Simulation summary

formula & space group & system & lab value & theory & remark & calculated bandgap energy [eV] \\
\hline
wurtzite ZnS & P63mc & (10-10) surface, 6.7 Å film & bulk ZnS (2H, P63mc): band gap 3.89 eV & PBEsol+D3(BJ) & - & 2.29 \\
monoclinic WSeS (tungsten sulfoselenide) & C2/m, no. 12 & atomically thin sheet, 2-layer & WSeS (P3m1): optical gap 1.89 eV (film, 1 layer, 4 K, reflectance contrast and photoluminescence) & HSE06@PBE & - & 1.88 \\
RuNiGe2 & P21 & (100) surface, 9.5 Å film & - & GGA-PBE & - & 0.00 \\
beta-gallium oxide & - & (100) surface plane, 18.2-Å-thick slab & bulk Ga2O3 (β, C2/m): optical gap 4.7 eV (single crystal, (100) face, UV transmission) & HSE06@PBE & - & 3.65 \\
trigonal ZnMgSe$_{2}$ & P3m1, no. 156 & (11-20) surface plane, 8.2-Å-thick slab & - & HSE06 hybrid DFT & - & 3.47 \\
PbSe (lead selenide) & - & atomically thin sheet & - & HSE06 hybrid DFT & - & 2.56 \\
orthorhombic In$_{2}$PBr & Pmn2$_{1}$, no. 31 & - & - & HSE06@PBE & - & 1.43 \\
tetragonal lanthanum niobate & - & (001) surface plane, 5.7-Å-thick slab & bulk LaNbO4 (monoclinic fergusonite, C2/c): band gap 4.35 eV (powder, UV-vis diffuse reflectance) & PBE0@PBE & - & 6.98 \\
TiNiCuZn & P4mm & (110) surface, 4.3 Å film & - & GGA-PBE & - & 0.00 \\
InAs (indium arsenide) & - & (110)-oriented film, thickness ~9 Å, Sb replacing the outermost As atoms & - & r2SCAN+rVV10 & - & 0.89 \\
hexagonal ZrS$_{2}$ (zirconium disulfide) & P6$_{3}$mc, no. 186 & - & ZrS2 (P-3m1): band gap 1.68 eV (n-type) & DFT-LDA & - & 0.69 \\
B3 zinc oxide & - & (110) surface plane, 6.5-Å-thick slab & bulk ZnO (zinc blende, F-43m): band gap 3.27 eV & GGA-PBE & - & 1.35 \\
Ti3CN2 & P-3m1 & - & - & GGA-PBEsol & - & 0.00 \\
Sn2SiGe3 & Cmc21 & - & - & PBE0 & doubtful: the step to a band edge, which was taken from another method's bands, may not hold here & 0.00 \\
BiSb$_{3}$Te$_{5}$Se & - & atomically thin sheet & - & HSE06@PBE & - & 1.11 \\
Nb2V2CN3 & Imm2 & (100) surface, 5.7 Å film & - & r2SCAN meta-GGA & - & 0.00 \\
orthorhombic GeSi$_{5}$ & Imm2, no. 44 & (100) surface plane, H-capped slab of thickness 3.9 Å & - & HSEsol & - & 2.84 \\
monoclinic AlInO$_{3}$ & Cm, no. 8 & - & - & HSE06@PBE & - & 3.45 \\
MgZnI4 & P2/m & - & - & HSE06@PBE & - & 2.88 \\
tetragonal Ag$_{2}$KAsO$_{4}$ & I-42m, no. 121 & - & - & r2SCAN meta-GGA & - & 0.66 \\
HfSnO4 & Cmmm & - & - & HSE06@PBE & - & 4.18 \\
rhombohedral Ge$_{2}$SiN$_{4}$ & R3m, no. 160 & - & - & HSE06@PBE & - & 3.18 \\
zinc-blende CuCl & F-43m & (110) surface, 7.5 Å film & bulk CuCl (zincblende, F-43m): band gap 3.43 eV (4.2 K, direct) & DFT-LDA & - & 1.40 \\
3R-copper indium oxide & - & - & - & GGA-PBE & - & 0.43 \\
AlVC2 & R3m & (11-20) surface, 4.9 Å film & - & DFT-LDA & - & 0.00 \\
B1 lithium hydride & - & (110) surface plane, 9.8-Å-thick slab & - & GGA-PBEsol & - & 2.70 \\
triclinic Zn$_{2}$CdMg$_{7}$S$_{6}$Se$_{4}$ & P1, no. 1 & - & - & GGA-PBEsol & - & 2.06 \\
monoclinic VCsAs$_{2}$Te$_{7}$ & C2, no. 5 & (100) surface plane, 10.6-Å-thick slab & - & AM05 & - & 0.00 \\
NbWSe4 & Pmmn & sheet, 1 layer & - & DFT-LDA & - & 0.00 \\
zinc metagermanate ilmenite & - & - & - & GGA-PBEsol & - & 2.37 \\
trigonal GaInNSb & P3m1, no. 156 & - & - & DFT-LDA & - & 0.00 \\
WZ indium phosphide & - & (10-10) surface plane, 14.2-Å-thick slab & InP (P63mc): band gap 1.42 eV (nanostructure, 300 K, photoluminescence) & r2SCAN meta-GGA & - & 1.29 \\